First-principles data

Q: What does r²SCAN give for MgS (P3m1, trigonal)?
A: The average volume per atom is 22 Å3/atom.
When MgS (Fm-3m) is measured, the volume is 17.61 Å³/atom (diffraction).

Q: What does HSE06 give for Ra<sub>2</sub>HfO<sub>4</sub> (I4/mmm, tetragonal)?
A: The magnetization M is 0.0 μ_B/atom.